Experimentally, CaTe (Fm-3m) has a formation enthalpy of -63 kcal/mol. rock-salt CaTe (Fm-3m) (no spin) was studied in r2SCAN, where its formation energy equals -1.93 eV per atom.
Within r²SCAN+U, CdInTiF$_{6}$ (No. 1) (remark: the magnetic order is undecided) is found to have a largest atomic moment of 0.70 μB and a magnetisation of 0.07 T.
Fr$_{4}$Sr$_{3}$CaBi$_{4}$ (No. 6) was studied in r²SCAN+rVV10, where its formation energy equals -0.85 eV per atom.
HfSnN$_{2}$ (No. 160) was studied in r2SCAN, where its density equals 8.34 g/cm³.
Ti2Se5 (P21/m) was studied in r2SCAN, where its formation energy equals -1.10 eV per atom.
Within HSE06, sodium carbodiimide (Na$_{2}$CN$_{2}$) (No. 12) is found to have a calculated band gap of 4.52 eV.
Within HSE06, BeCN$_{2}$ (No. 33) is found to have a calculated least direct gap of 7.17 eV.
Ba(VO)$_{2}$(PO$_{4}$)$_{2}$·4H$_{2}$O (No. 2) was studied in r²SCAN+U (remark: the magnetic order is undecided), where its net magnetic moment equals 0.07 μB per atom.
Within r2SCAN, Mg$_{3}$Mn$_{2}$N$_{4}$ (No. 63) is found to have a volume of 10.5 Å³ per atom.
Within r²SCAN+rVV10, VWN$_{3}$ (No. 148) is found to have a density of 9.12 g/cm³, an energy above competing phases of 190 meV/atom, a cohesive energy of 6.24 eV/atom and a states at Fermi level of 0.33 per eV per atom.
Within r²SCAN+rVV10, Ba$_{3}$Mn$_{2}$As$_{2}$Te$_{2}$ (No. 166) is found to have a density of 5.27 g/cm³, an energy above competing phases of 118 meV/atom and a cohesive energy of 4.12 eV/atom.
ZnNiFeGaO$_{5}$ (No. 2) was studied in r²SCAN+U, where its largest atomic moment equals 3.96 μB, its magnetisation equals 0.00 T and its lead of parallel spins over the best other order equals -18 meV per magnetic atom.
Li3TiN2 (Ia-3) was studied in r2SCAN, where its net magnetic moment equals 0.00 μB per atom.
Sr$_{3}$NiZn$_{2}$Sb$_{4}$ (No. 8) was studied in r2SCAN, where its formation energy equals -0.75 eV per atom.
Within HSE06, Na2CdZnBr4 (I-42m) is found to have a calculated band gap of 2.40 eV.
ZrNb$_{2}$O$_{7}$ (No. 14) was studied in r²SCAN+rVV10, where its calculated band gap equals 3.16 eV.
Within r2SCAN, Mo$_{2}$Mn$_{4}$Zn$_{3}$Ga$_{2}$Al$_{2}$B$_{2}$ (No. 65) is found to have a shear modulus of 79 GPa and a Young's modulus of 193 GPa.
Within r2SCAN, MnAl$_{2}$Si (No. 194) is found to have a density of 4.17 g/cm³, an energy above competing phases of 58 meV/atom, a cohesive energy of 3.96 eV/atom and a states at Fermi level of 0.30 per eV per atom.
Within r²SCAN+U, Cu$_{3}$Ti$_{2}$Ru$_{2}$O$_{12}$ (No. 201) is found to have a largest atomic moment of 1.42 μB and a magnetisation of 0.18 T.
In the lab, BiFeO3 (R3c) shows a bulk modulus of 100 GPa (powder, synchrotron XRD in a diamond anvil cell at room temperature). bismuth iron oxide (BiFeO$_{3}$) (No. 198) was studied in r²SCAN+U, where its bulk modulus equals 100 GPa.
Within r²SCAN+rVV10, K$_{3}$Mg$_{3}$Co$_{5}$Te$_{4}$O$_{24}$ (No. 149) (spin-paired calculation) is found to have a density of 4.04 g/cm³ and a cohesive energy of 4.49 eV/atom.
Within r²SCAN+rVV10, SiTeS (No. 9) is found to have a net magnetic moment of 0.00 μB per atom.
Within r2SCAN, a CuAl2-type iron distannide(1 0 1) slab is found to have a work function of 4.29 eV.
Zr$_{2}$SiN$_{4}$ (No. 227) was studied in r2SCAN, where its formation energy equals -1.32 eV per atom.